First-principles data

In experiments on PdTe2 (P-3m1), the Debye temperature is 202 K (trigonal CdI2 type, single crystal, calorimetric, thermal relaxation calorimetry).
Task: estimate the DFT-PBEsol result for trigonal PdTe2 (P-3m1, No. 164).
Answer: elastic Debye temperature 221.9 K

Q: What does PET-OMAD-S (machine-learned potential) give for monoclinic NbP2 (C2/m, No. 12)?
A: The elastic Debye temperature is 532.4 K.

Task: estimate the DFT-PBEsol result for hexagonal LiPd (P-6m2, No. 187).
Answer: elastic Debye temperature 329.9 K

As measured, CdS (P63mc) at ambient pressure has a Debye temperature of 216 K (calorimetric, low-temperature limit, T = 0; Mn impurity present).
Q: What does DFT-PBEsol give for hexagonal CdS (at 4.5 GPa)?
A: The elastic Debye temperature is 188.9 K.

Q: What does DFT-PBEsol give for tetragonal GaBAs2 (P-4m2, No. 115)?
A: The elastic Debye temperature is 445.7 K.

Q: What does DFT-PBEsol give for trigonal CSi7 (P3m1, No. 156)?
A: The elastic Debye temperature is 620.8 K.

Q: What does DFT-PBEsol give for GeSi3 (P-4m2)?
A: The elastic Debye temperature is 520.3 K.

Task: estimate the DFT-PBEsol result for defect chalcopyrite ZnGa2S4.
Answer: elastic Debye temperature 339.3 K

Task: estimate the DFT-PBEsol result for defect chalcopyrite HgGa2Se4.
Answer: elastic Debye temperature 204.8 K

Task: estimate the DFT (r2SCAN) result for trigonal WMoC (P3m1, No. 156).
Answer: elastic Debye temperature 506.3 K

Task: estimate the DFT-PBEsol result for tetragonal AlBAs2 (P-4m2, No. 115).
Answer: elastic Debye temperature 474.8 K

Task: estimate the DFT-PBEsol result for tetragonal TiNbCN (P4/mmm, No. 123).
Answer: elastic Debye temperature 846.1 K

Task: estimate the DFT-PBE result for tetragonal MgZn2SSe2 (I-4m2, No. 119).
Answer: elastic Debye temperature 278.7 K

Task: estimate the DFT-PBEsol result for rhombohedral KO3Br (R3m, No. 160).
Answer: elastic Debye temperature 270.1 K

Q: What does DFT-PBEsol give for trigonal BAlN2 (P3m1, No. 156)?
A: The elastic Debye temperature is 1078 K.

Q: What does DFT-PBEsol give for PdSe (P42/mmc)?
A: The elastic Debye temperature is 150.0 K.